Computed values

With WC, we obtain for a sheet of HfZrS₂Se₂ (+2% biaxial strain in its plane) a computed smallest direct gap of 0.879 eV.
Calculations on In2O3 (P-3m1) with HSE06@PBE yield a computed smallest direct gap of 1.908 eV. As measured, In2O3 (Ia-3) has an optical gap of 3.75 eV (direct, undoped).
Calculations on GeSi5N8 (Pm) (+2.25% shear strain between [001] and [010]) with PBE0@PBE yield a computed smallest direct gap of 6.372 eV.
Calculations on GeSi4 (R3m) with LDA yield a computed smallest direct gap of 1.254 eV.
Calculations on Pb₂SnTiO₆ (P4/mmm) (at 6 GPa) with PBE yield a computed smallest direct gap of 1.832 eV.
Calculations on Al₂InGaO₆ (R3) (+0.8% uniaxial strain along [11-20]) with HSE06@PBE yield a computed smallest direct gap of 4.754 eV.
Calculations on marcasite FeS2 (Pnnm) (+2% biaxial strain in the (001) plane) with GW (G0W0 from PBE) yield a computed smallest direct gap of 1.021 eV.
Calculations on KAg2AsO4 (I-42m) (+3% uniaxial strain along [110]) with vdW-DF-C09 (remark: doubtful: the gap is so narrow that the bands may be crossed or inverted) yield a computed smallest direct gap of 1.020 eV.
Calculations on HgZnSiSe₂S₂ (P4̄) (-1.5% biaxial strain in the (110) plane) with PBEsol yield a computed smallest direct gap of 1.343 eV.
Calculations on Cd₂Zn₂S₃Se (P3m1) with PBE yield a computed smallest direct gap of 0.775 eV.
Calculations on titanium(IV) oxide(B) (+2.4% biaxial strain in the (001) plane, other dimensions held) with AM05 yield a computed smallest direct gap of 2.791 eV. Experiment gives unstrained TiO2 (anatase, I41/amd) a smallest direct gap of 3.98 eV (experiment quoted from earlier work).
Calculations on pyrochlore calcium pyrotantalate with HSE06@PBE yield a computed smallest direct gap of 4.315 eV.
With PBE, we obtain for BiScAl2O6 (I-42m) (at 8 GPa) a computed smallest direct gap of 2.514 eV.
Calculations on MnPS3 (C2/m) (+1.5% uniaxial strain along [010]) with LDA yield a computed smallest direct gap of 1.108 eV. Measurements on unstrained MnPS3 (C2/m) find an optical gap of 2.94 eV (with localised transitions between d levels at lower energies, at 5 K).
With PBE, we obtain for TlNbS3 (Pnma) a computed smallest direct gap of 0.561 eV.
With r2SCAN, we obtain for ordered Ge₀.₅Si₀.₅O₂ (P6̄m2) a computed smallest direct gap of 5.026 eV.
Calculations on Pb₂OF₅ (C2/m) (on the lattice of Sn2OF5) with PBEsol yield a computed smallest direct gap of 1.565 eV.
With r2SCAN+D4, we obtain for BSb (F-43m) a computed smallest direct gap of 2.916 eV.
With HSE06@PBE, we obtain for Mg3ZnO4 (Cmmm) (+1.5% uniaxial strain along [100]) a computed smallest direct gap of 4.965 eV.
With r2SCAN, we obtain for orthorhombic potassium metaniobate (started as Amm2) a computed smallest direct gap of 3.444 eV.
Calculations on indium(II) selenide (I4/mcm) (-2% uniaxial strain along [001]) with LAK yield a computed smallest direct gap of 0.419 eV. Experimentally, unstrained InSe (layered) has a smallest direct gap of 1.42 eV (optical).
Calculations on GaSc₃O₆ (R3) with MS2 yield a computed smallest direct gap of 4.885 eV.
With HSE06@PBE, we obtain for Sn2BiTaO6 (Pmm2) a computed smallest direct gap of 2.867 eV.
With HSE06@PBE, we obtain for In₃Ga₃S₂Se₄ (Cm) (-1% uniaxial strain along [100]) a computed smallest direct gap of 1.375 eV.